Simulation summary

Ag2CdSiS4 in I-4 by r²SCAN -> atomic volume 22.3 Å^3/atom
ScAlO₃ in No. 194 by r²SCAN -> atomic volume 10.3 Å^3/atom [expt.: ScAlO3 (Pnma): volume 9.30 Å³/atom (diffraction)]
Ba₂Mg₂As₂S in No. 166 by r2SCAN+rVV10 -> atomic volume 28.4 Å^3/atom
La₂HfN₃ in No. 164 by r²SCAN -> atomic volume 15.6 Å^3/atom
Al₄Mo₂O₉ in No. 165 by r²SCAN -> atomic volume 9.3 Å^3/atom
Bi₇Ni₄AsO₂₄ in No. 67 by r2SCAN+U -> atomic volume 12.2 Å^3/atom
MgAl₂O₄ spinel by r2SCAN+rVV10 -> atomic volume 9.4 Å^3/atom [expt.: volume 9.42 Å³/atom (diffraction)]
Ta5GaSi3 in Pnma by r²SCAN -> atomic volume 15.8 Å^3/atom
Na₂Si₉P₂ in No. 115 by r2SCAN+rVV10 -> atomic volume 19.7 Å^3/atom
BeSi4O9 in C2 by r²SCAN -> atomic volume 11.9 Å^3/atom
TiV₂WO₁₀ in No. 7 by r²SCAN -> atomic volume 15.4 Å^3/atom
Ag₈InAl₆MoF₃₂ in No. 2 by r2SCANh -> atomic volume 12.4 Å^3/atom
LiVO₂(OH)₂ in No. 4 by r²SCAN -> atomic volume 13.3 Å^3/atom
Sc4Ru4Ga in I4mm by r²SCAN -> atomic volume 16.2 Å^3/atom
Tl₃SbTe₃ in No. 198 by r2SCAN+rVV10 -> atomic volume 34.6 Å^3/atom
AlSiTe₃ in No. 162 by r2SCAN+D4 -> atomic volume 29.4 Å^3/atom
Li₃Cd₂SbO₆ in No. 12 by r²SCAN -> atomic volume 11.2 Å^3/atom
Mn₂TiSi in No. 225 by r²SCAN -> atomic volume 11.9 Å^3/atom
HfMoCo2Si2 in Pmn21 by r2SCAN+rVV10 -> atomic volume 13.1 Å^3/atom
Ag₂HgGeS₄ in No. 7 by r²SCAN -> atomic volume 23.2 Å^3/atom
Ca₂OSe in No. 47 by r²SCAN -> atomic volume 20.5 Å^3/atom
Os₂VAl in No. 225 by r²SCAN -> atomic volume 13.5 Å^3/atom
HfNb12Se25 in Pm by r2SCAN+rVV10 -> atomic volume 26.4 Å^3/atom
Bi₁₉Sb₅Se₃₆ in No. 6, non-spin-polarized by r2SCAN+rVV10 -> atomic volume 29.2 Å^3/atom
Mg₃ZnO₄ in No. 221 by r²SCAN -> atomic volume 9.4 Å^3/atom
CoSiO₃ in No. 148 by r2SCAN+U -> atomic volume 9.0 Å^3/atom [expt.: CoSiO3 (Pbca): volume 10.62 Å³/atom (diffraction)]
ScSbSe₃ in No. 43 by r2SCAN+rVV10 -> atomic volume 27.3 Å^3/atom
Li₃In₅O₉ in No. 8 by r²SCAN -> atomic volume 11.7 Å^3/atom
KNd₁₂Co₁₂Si₁₂ in No. 65 by r2SCAN+rVV10 -> atomic volume 21.3 Å^3/atom
B2 CoAl in Pm-3m by GGA-PBEsol -> atomic volume 11.2 Å^3/atom
NaSr₂Y₃Ag₃Te₉ in No. 62 by r²SCAN -> atomic volume 31.0 Å^3/atom
Fe12VO4(PO4)7 in P1 by r2SCAN+U -> atomic volume 11.8 Å^3/atom